DFT results

antifluorite dirhodium phosphide | r2SCAN | ρ_calc: 9.42 g/cm³ | energy relative to competing phases: -214 meV per atom | cohesive energy: 5.60 eV per atom | total density of states (TDOS) at EF: 0.30 per eV per atom [measured: density 9.13 g/cm³ (cubic)]
Zr3V2Sn3B in P6_3/mcm, No. 193 | r2SCAN | average volume per atom: 18.5 A^3/atom
calcium tantalum oxynitride (CaTaO2N) in Cc, No. 9 | the Bethe-Salpeter equation (on r2SCAN's bands) | Bethe-Salpeter binding energy Eb of the first singlet exciton: 0.313 eV | splitting between the lowest singlet and the lowest bright exciton: 106 meV | total oscillator strength of the lowest bright exciton: 0.89 per nm³ | polarization-maximized oscillator strength of the lowest bright excitonic transition: 2.7 per nm³
MgHgIn in Pmma | r2SCAN | average volume per atom: 23.1 A^3/atom
Ho3MgC in Pm-3m, No. 221 | r2SCAN | ρ_calc: 7.33 g/cm³ | total density of states (TDOS) at EF: 0.38 per eV per atom
ordered In0.5Ga0.5Br in Pmma, No. 51 | optB86b-vdW | E_form: -0.64 eV per atom
Y2ZnH2 in I4/mmm, No. 139 | PBEsol | ρ_calc: 5.21 g/cm³ | total density of states (TDOS) at EF: 0.37 per eV per atom
KCuThSe3 in Cmcm | HSE06 | theoretical min. direct gap: 2.58 eV
water (H2O) in I4_1md, No. 109 | r2SCAN+D4 | total magnetic moment per atom: 0.00 μ_B/atom
LiCuAs in F-43m, No. 216 | r2SCAN | ρ_calc: 5.19 g/cm³ | energy relative to competing phases: 94 meV per atom | cohesive energy: 3.12 eV per atom | total density of states (TDOS) at EF: 0.46 per eV per atom
CsRb2H2(BH4) in P3m1 | HSE06 | theoretical energy band gap: 4.02 eV
RhNbO4 in I41md, temperature: 300, grain: 20 | Boltzmann equation in PET-MAD, on a structure that the potential relaxed and DFT didn't | fractional contribution of the wave-like channel to κph at T = 300 K from the BTE using a machine-learning potential (MLP): 6 % | Γ_4ph/Γ_total of heat-carrying modes (300 K, BTE, ML potential): 8 % | Λ50 at 300 K (phonon BTE, MLIP): 34.0 nm | mean LTC in 20 nm grains at 300 K from Boltzmann transport calculations using a machine-learned force field: 3.94 W/m·K
RbCr3As3 in P2_1/m, No. 11, no spin | r2SCAN | ρ_calc: 4.94 g/cm³ | cohesive energy: 3.00 eV per atom | total density of states (TDOS) at EF: 0.284 per eV per atom
ZrRuRhCu in F-43m, No. 216, wavelength: 633, thickness: 10 | r2SCAN, from the optical spectrum | intraband plasma frequency: 4.41 eV
PrRh2Si2 in I4/mmm, No. 139 | r2SCAN | phonon-limited electrical resistivity at 300 K in the lowest-resistivity direction: 16.14 μΩ cm | electrical resistivity anisotropy ratio (max/min): 1.98 | phonon-limited resistivity at 77 K from the Ziman formula (r2SCAN): 2.95 μΩ cm | phonon-limited (1/ρ)(dρ/dT) at T = 300 K from r2SCAN: 0.387 % per K | τ_Drude (300 K, r2SCAN): 11.3 fs | intraband plasma energy at the r2SCAN level: 4.24 eV
ordered Na0.5Li1.5S in P2_1/m, No. 11, start: r²SCAN | GW (G₀W₀@r2SCAN) | theoretical energy band gap: 5.83 eV
thallium arsenic selenide (Tl3AsSe3) in R3m, No. 160 | r2SCAN+rVV10 | total magnetic moment per atom: 0.00 μ_B/atom
Na2Au in I4/mmm, No. 139 | r2SCAN+rVV10 | E_form: -0.17 eV per atom
Ca4MgRh3H12 in Im-3m, No. 229 | r2SCAN | ρ_calc: 4.16 g/cm³ | cohesive energy: 3.28 eV per atom | total density of states (TDOS) at EF: 0.158 per eV per atom
SrPdSb in P-6m2, No. 187 | phonons alone in PBEsol, at 300 K | 300 K mean free path of conduction electrons: 7.2 nm
LiBe2AlS4 in I-42m, No. 121 | G₀W₀@r2SCAN | minimum direct gap from r²SCAN-based G₀W₀: 5.13 eV | G₀W₀/r²SCAN gap difference Eg(direct) − Eg(fundamental): 0.00 eV
barium zincate (BaZnO2) in P3_121, No. 152 | r2SCAN | ρ_calc: 5.80 g/cm³ | energy relative to competing phases: -11 meV per atom | cohesive energy: 4.56 eV per atom
thallium bismuth sulfide (TlBiS2) in Fd-3m, No. 227 | r2SCAN+rVV10 | conduction-band effective mass: 0.18 m_0
alpha-PbO2-type magnesium fluoride | HSE06 | theoretical min. direct gap: 9.66 eV [measured: MgF2 (P42/mnm): optical gap 11.8 eV (single crystal, approximate one-photon absorption edge)]
tritin tetroxide (Sn3O4) in C2/c, No. 15 | r2SCAN | average volume per atom: 17.7 A^3/atom
Sc2Os3Al in P63/mmc | r2SCAN | average volume per atom: 16.5 A^3/atom
La4O4Se3 in Amm2, No. 38 | an optimally tuned hybrid with spin-orbit coupling | theoretical energy band gap: 2.54 eV [measured: band gap 1.89 eV (diffuse reflectance)]
YBeSi in P63/mmc | anisotropic Eliashberg theory in PBEsol | anisotropic Eliashberg Tc: 0.0 K
BaGa2Ge2 in I4/mmm, No. 139 | PBE | E_form: -0.37 eV per atom
NaHoIn6 in P4/mmm | r2SCAN | E_form: -0.33 eV per atom
LiHg4 in Im-3m | r2SCAN | average volume per atom: 24.9 A^3/atom
VReO6 in P1, No. 1 | r2SCAN (remark: without LO-TO splitting) | top zone-centre optical mode: 1012 1/cm